ZrAgF6 (space group Fm-3m) by SevenNet-l3i5 (machine-learned potential) → volume per atom 19.4 A^3/atom
Sb (space group R-3m) by rev-vdW-DF2 → volume per atom 32.6 A^3/atom; vs experiment: Sb (Pm-3m): volume = 31.55 Å³/atom (diffraction)
Ti$_3$ZrC$_3$ (space group Cmcm) by SOGGA → volume per atom 11.9 A^3/atom
Si$_7$Ge$_5$ (space group Cm) by r2SCAN → volume per atom 16.8 A^3/atom